Computed values

With optB88-vdW, we obtain for rhombohedral Y3Pd2Al7 [R-3m] an average DOS within approximately ±0.4 eV of the Fermi level of 0.491 states/eV per atom.

Calculations on trigonal Pu2O2S [P-3m1] with r²SCAN yield a volume of 17.7 Å3/atom. In the lab, it shows a volume of 18.13 Å³/atom (diffraction).